Calculated properties

compound; symmetry; case; theory; remark; result; experiment
W2TiCN2; P-6m2; -; SevenNet-0 (machine-learned potential); -; volume 10.3 Å³ per atom; -
PtHfSi; Pnma; -; PET-OMAD-S (machine-learned potential); -; volume 15.8 Å³ per atom; volume 15.91 Å³/atom (diffraction)
β-brass (CuZn); Pm-3m; +1% biaxial strain in the (111) plane; MACE-MPA-0 (machine-learned potential); without LO-TO splitting; highest zone-center phonon frequency 190 cm⁻¹; -
MoWTaC2; R3m; -; GGA-PBEsol; -; "density 13.61 g/cm³; mean distance to the nearest neighbour 2.134 Å; lattice constant a 3.056 Å; lattice constant c 21.94 Å; mean distance from the W site to its 6 nearest neighbours 2.181 Å"; -
AlAu2Hf; Fm-3m; -; PET-OMAD-S (machine-learned potential); -; "longitudinal speed of sound in a polycrystal 3.482 km/s; transverse speed of sound in a polycrystal 1.202 km/s; elastic Debye temperature 156.8 K"; -
Nb2TaN3; P-62m; -; GGA-PBEsol; -; volume 10.7 Å³ per atom; -
zinc-blende AlP; F-43m; -; TPSS; -; volume 20.7 Å³ per atom; -
cubic AgCs2SbCl6; -; -; GGA-PBE; -; calculated smallest direct gap 2.339 eV; -